Computed values

| formula | symmetry | system | method | volume per atom [Å^3/atom] | experiment |
|---|---|---|---|---|---|
| LuInSe2 | R3m | -0.5% biaxial strain in the (0001) plane | PBEsol | 26.1 | - |
| TeO3 | R-3c, No. 167 | under uniaxial strain of -1.6% in the [0001] direction | PBEsol | 11.8 | unstrained TeO3 (R-3c): volume 11.35 Å³/atom (diffraction) |